When orthorhombic ZrAg2SrTe4 (Cmm2, orthorhombic) is calculated with HSE06, the calculated minimum vertical band gap is 2.079 eV.
When wurtzite AlN is calculated with HSE06, the calculated minimum vertical band gap is 5.554 eV. In experiments on it, the band gap is 6.28 eV (hexagonal, 0 K).
We ran PW91 on antifluorite Na2Te (+1.6% uniaxial strain along [111]) and found that its calculated minimum vertical band gap is 2.006 eV.
When Al2AsSb (C222) (-1.5% uniaxial strain along [100]) is calculated with HSE06@PBE, the calculated minimum vertical band gap is 1.729 eV.
When W2SeTe3 (P3m1) is calculated with r2SCAN+rVV10, the calculated minimum vertical band gap is 0.944 eV.
We ran LDA on trigonal ordered SbTe0.5Se0.5 (P3m1, trigonal) (+2% biaxial strain in the (0001) plane, other dimensions held) (remark: doubtful: the gap is so narrow that the bands may be crossed or inverted) and found that its calculated minimum vertical band gap is 0.155 eV.
We ran r2SCAN on a 2D form of SnSeTe (remark: doubtful: the gap is so narrow that the bands may be crossed or inverted) and found that its calculated minimum vertical band gap is 0.759 eV.
We ran LDA on trigonal Bi2Pb2Se5 (P-3m1, trigonal) (-1% biaxial strain in the (0001) plane) and found that its calculated minimum vertical band gap is 0.386 eV.
When Y2GeSiO7 (Cm) (+3% uniaxial strain along [001]) is calculated with GW (G₀W₀@PBE), the calculated minimum vertical band gap is 6.670 eV.
When low quartz (SiO2) (-1.5% biaxial strain in the (11-20) plane) is calculated with PBE+D3(BJ), the calculated minimum vertical band gap is 6.098 eV. In the lab, unstrained SiO2 (P42/mnm) shows an optical gap of 8.75 eV (single crystal, 290 K, optical absorption threshold).
When rhombohedral FeBr3 (R-3, rhombohedral) (+1.2% biaxial strain in the (0001) plane) is calculated with HSE03, the calculated minimum vertical band gap is 1.973 eV and the largest local spin magnetic moment μ_spin is 4.027 μ_B. Experiment gives unstrained FeBr3 (R-3) an ordered moment of 4.9 μB (single crystal, for Fe, 4.8 K, single-crystal neutron diffraction).
When tetragonal CaO2 (I4/mmm, tetragonal) is calculated with GW (G₀W₀@PBE), the calculated minimum vertical band gap is 5.908 eV.
When 2H-SnS2 (P-3m1, trigonal) is calculated with optB88-vdW, the calculated minimum vertical band gap is 1.579 eV. Measurements on it find a smallest direct gap of 2.88 eV (optical measurement).
We ran HSE06 on SrZrO3 (R3m) and found that its calculated minimum vertical band gap is 5.453 eV.
When tetragonal Ti2CaSrO6 (I-42m, tetragonal) (at 12 GPa) is calculated with LDA, the calculated minimum vertical band gap is 2.305 eV.
When cubic Cs2SiF6 (Fm-3m, cubic) (at 10 GPa) is calculated with PBE, the calculated minimum vertical band gap is 8.438 eV.